DFT results

When Zr$_{2}$TiN$_{4}$ (Pnma, #62) is calculated with r2SCAN meta-GGA, the computed E$_{g}$ (direct) is 0.31 eV.

We ran HSE06 hybrid DFT on Y2Zr2O7 (P-1) and found that its computed E$_{g}$ (direct) is 5.57 eV and its computed E$_{g}$^SOC is 5.56 eV.

We ran HSE06 hybrid DFT on AlSiO2N (Cc) and found that its computed E$_{g}$ (direct) is 5.70 eV.

We ran HSE06 hybrid DFT on K2PtO4 (I4/mmm) and found that its computed E$_{g}$ (direct) is 1.03 eV.

We ran HSE06 hybrid DFT on germanium(II) selenide (GeSe) (P2$_{1}$3, #198) and found that its computed E$_{g}$ (direct) is 1.62 eV. Experiment gives GeSe (Pnma) a smallest direct gap of 1.15 eV (single crystal, room-temperature absorption).

We ran r2SCAN+rVV10 on NbVO$_{4}$F$_{2}$ (P$\bar{1}$, #2) (spin polarization neglected) and found that its computed E$_{g}$ (direct) is 1.66 eV.

We ran HSE06 hybrid DFT on La$_{2}$MgGeO$_{6}$ (Cc, #9) and found that its computed E$_{g}$ (direct) is 5.37 eV.

We ran r2SCAN meta-GGA on half-Heusler LiCdP and found that its computed E$_{g}$ (direct) is 1.11 eV. Measurements on it find a band gap of 1.3 eV (half-Heusler).

We ran r2SCAN+rVV10 on ZnRh$_{2}$SiS$_{6}$ (P2$_{1}$, #4) and found that its computed E$_{g}$ (direct) is 0.51 eV.

When NiInO$_{3}$ (P2$_{1}$/c, #14) is calculated with HSE06 hybrid DFT, the computed E$_{g}$ (direct) is 1.93 eV and the D$_{calc}$ is 7.29 g/cm3.

We ran HSE06 hybrid DFT on Pt$_{2}$MoO$_{7}$ (P$\bar{1}$, #2) and found that its computed E$_{g}$ (direct) is 1.72 eV.

When Ca3SiSe5 (Pnma) is calculated with r2SCAN meta-GGA, the computed E$_{g}$ (direct) is 2.43 eV.